DFT results

TiO2 (P63/mmc, #194), at 8 GPa by PBEsol+U -> mean atomic volume 23.1 Å3/atom; vs expt.: TiO2 (P42/mnm) at ambient pressure: volume 10.41 Å³/atom (diffraction)
C18H16Cl2N4Pd (P-1), at 1.5 GPa by PET-OMat-S+D3(BJ) (machine-learned potential) -> mean atomic volume 9.5 Å3/atom; vs expt.: C18H16Cl2N4Pd (P-1) at ambient pressure: volume 10.46 Å³/atom (100 K, diffraction)
TaCo7 (Fm-3m, #225) by EAM (force field) -> mean atomic volume 11.9 Å3/atom
AuCu3 (P4/nmm) by PET-MAD-S 1.6 (machine-learned potential) -> mean atomic volume 13.1 Å3/atom; vs expt.: AuCu3 (Pm-3m): volume 13.08 Å³/atom (diffraction)
pyrite-type ZnO2 by PET-MAD-S 1.6+D3(BJ) (machine-learned potential) -> mean atomic volume 9.6 Å3/atom
CaCu4In (F-43m, #216), at 4 GPa by PET-OMAD-S (machine-learned potential) -> mean atomic volume 14.6 Å3/atom
Tl2TaSBr5 (I4mm, #107) by HSE06 -> mean atomic volume 32.2 Å3/atom
BaTiSe3 (P3m1, #156) by LAK -> mean atomic volume 28.3 Å3/atom